Crystal, Symmetry, lab value, Method, Rigidity modulus [GPa], Modulus of elasticity in tension [GPa]
La3Cu2Ge4, P-62m, -, r²SCAN, 59, 143
B20 iron monosilicide, -, "shear modulus 116.5 GPa (ultrasonic interferometry with synchrotron X-rays), Young's modulus 310 GPa", r²SCAN, 134, 328